Calculated properties

Task: estimate the DD-PBE0 result for Y3Sc2InN6 (space group C2/m).
Answer: calculated Eg^dir 1.442 eV

Q: What does DD-r2SCANH give for InAlP2 (space group P3m1) (under 2 GPa pressure)?
A: The calculated Eg^dir is 2.714 eV.
Experimentally, Al0.5In0.5P (alloy, F-43m) has a smallest direct gap of 2.69 eV (film, 5 K).

Task: estimate the HSE06+D3 result for TiZr3SSe7 (space group P3m1) ((0001) plane strained biaxially by -0.5%).
Answer: calculated Eg^dir 0.868 eV, energy difference ΔE with respect to the unstrained lattice 0.524 meV/atom and average of the two in-plane principal stresses (tension taken as positive) -0.746 GPa

Q: What does r2SCAN0+SOC give for ceria (ceric oxide) (space group Fm-3m) ((110) plane strained biaxially by -1.5%)?
A: The calculated Eg^dir is 4.695 eV.
Measurements on unstrained CeO2 (cubic fluorite, Fm-3m) find a smallest direct gap of 3.27 eV (powder, UV-vis absorption).